Computed values

BaZn2As2 (space group P-3m1) by TPSSh => calculated VBM–CBM gap 0.83 eV [observed: BaZn2As2 (tetragonal ThCr2Si2-type (beta), I4/mmm): band gap = 0.23 eV (ceramic, four-probe dc conductivity)]
Ti2Se3 (space group P2_1/m) by r2SCAN => calculated VBM–CBM gap 0.00 eV